Simulation summary

trigonal SrRuTeO₆ in P312, -2.25% biaxial strain in the (0001) plane by HISS → largest spin moment on one atom 1.379 μB
orthorhombic Ag₄Co in Ibam by PET-OMat-S (machine-learned potential) → energy of formation 0.24 eV/atom
LiNbRuPb in F-43m by GAM → bulk modulus 128 GPa
orthorhombic TiZr₂Ru₄Ge₂Si₂ in Immm by HSE06 → calculated band gap 0.00 eV
Sn3Ge7Si2 in Cm, -1% biaxial strain in the (010) plane by GFN1-xTB (tight binding) → volume 25.4 Å³/atom
orthorhombic TiTaNb₃ in Fmm2 by r2SCAN → volume 17.8 Å³/atom
tetragonal Rb₂TiBrCl₅ in I4mm, +2.25% uniaxial strain along [110] by PBEsol → volume 28.0 Å³/atom
Sc3Cu4 in I4/mmm by PBEsol → elastic constant C13 73.73 GPa, elastic constant C33 115.4 GPa, elastic constant C44 56.20 GPa, largest spin moment on one atom 0.197 μB, Poisson's ratio (Hill average) 0.312, longitudinal speed of sound in a polycrystal 5.008 km/s
orthorhombic Sc₃SbIn₂F₁₄ in Imm2 by HSE06+BSE → binding energy of the lowest direct exciton 1.009 eV, energy of the lowest bright exciton 4.271 eV, onset of strong absorption (10 per μm) 4.175 eV, reflectance at 589 nm 9.303 %, refractive index at 589 nm 1.878
TlZn2I5 in C2, on the lattice of CsZn2I5 by SCAN (remark: doubtful) → hole mass (harmonic mean over directions) 1.821 m_e
hexagonal WN (tungsten mononitride) in P6₃mc, -0.8% biaxial strain in the (0001) plane by PBEsol → volume 9.9 Å³/atom; vs lab value: unstrained WN (P-6m2): volume = 10.23 Å³/atom (diffraction)
monoclinic Sr₃WO₆ (tristrontium tungstate) in C2/m, +2% biaxial strain in the (010) plane, other dimensions held by HSE06 → calculated smallest direct gap 4.557 eV, hole mass (harmonic mean over directions) 2.472 m_e, energy relative to the unstrained cell 9.060 meV/atom, mean in-plane stress, positive in tension 4.900 GPa
Ba2CuOsO6 in I4/m by TM → net moment 0.20 μB/atom
PtCuF6 in R-3, at 4 GPa by vdW-DF-C09 (remark: doubtful: the cells may be in different spin or electronic states, so their differences needn't come from the stated change) → density of states within about 0.2 eV of the Fermi level 0.649 states/eV per atom
orthorhombic C₄H₁₆Cl₆N₂Pt in Immm, -1.6% uniaxial strain along [100] by HSE06+D3(BJ) → calculated band gap 3.54 eV
tetragonal PbHgSe₂ in I-42d by B1WC → volume 33.4 Å³/atom
half-Heusler ScAuSn in F-43m by HSE06 → calculated smallest direct gap 1.722 eV
tetragonal Mg₃Sc₄Al in P4/mmm by HSE06 → energy of formation -0.17 eV/atom
tetragonal Al₂BP₂As in I-4m2 by PBEsol → energy of formation -0.22 eV/atom
monoclinic Al₂Ga₂S₅Se in C2 by mBEEF → mean electron mass 0.47 m_e
cubic In₄Sn₄Bi₃Sb in P-43m, at 1 GPa by HSE06 (remark: doubtful) → density of states within about 0.4 eV of the Fermi level 0.232 states/eV per atom
trigonal FeMgSe in P-3m1 by rev-vdW-DF2 → energy of formation -0.28 eV/atom
1T-titanium ditelluride in P-3m1, +1% uniaxial strain along [11-20], other dimensions held by vdW-DF2 → density of states within about 0.2 eV of the Fermi level 0.574 states/eV per atom, mean Fermi velocity 2.378 10⁵ m/s, energy relative to the unstrained cell 0.557 meV/atom, uniaxial stress, positive in tension 0.579 GPa
orthorhombic Ta₆Te₃S in Amm2 by HSE06+D3(BJ) → calculated band gap 0.00 eV
monoclinic Cu₂HgIn₂S₅ in Cm by MACE-MPA-0 (machine-learned potential) → shear modulus (Hill average) 20.35 GPa, Young's modulus (Hill average) 54.61 GPa, Poisson's ratio (Hill average) 0.342, longitudinal speed of sound in a polycrystal 4.040 km/s, transverse speed of sound in a polycrystal 1.980 km/s, elastic Debye temperature 232.9 K
HP-clinoenstatite magnesium metasilicate, +2% biaxial strain in the (100) plane, other dimensions held by HSE06+BSE → reflectance at 589 nm 7.561 %, refractive index at 589 nm 1.758; vs lab value: unstrained MgSiO3 (phase not stated): refractive index = 1.65 (at 589 nm)
Ta4Mo3Ir in Pmmm, +1.6% biaxial strain in the (001) plane by PBEsol → volume 16.5 Å³/atom
monoclinic C₅H₃Cl₂HgI₂Bi in C2/c by rev-vdW-DF2 (remark: doubtful: it includes the strain energy of another functional's geometry) → energy of formation 0.02 eV/atom
orthorhombic Ga₂Al₃PAs₄ in Imm2 by GW (G0W0 from PBEsol) → calculated smallest direct gap 1.986 eV
Cr3Si-type V₃Ge by PBEsol → volume 13.0 Å³/atom; vs lab value: volume = 13.55 Å³/atom (diffraction)
monoclinic Ga₂AlF₆ in C2/m by PBEsol → mean distance from the Ga site to its 5 nearest neighbours 2.207 Å
rhombohedral CaHfS₃ (calcium hafnium sulfide) in R-3 by HSE06 → volume 23.6 Å³/atom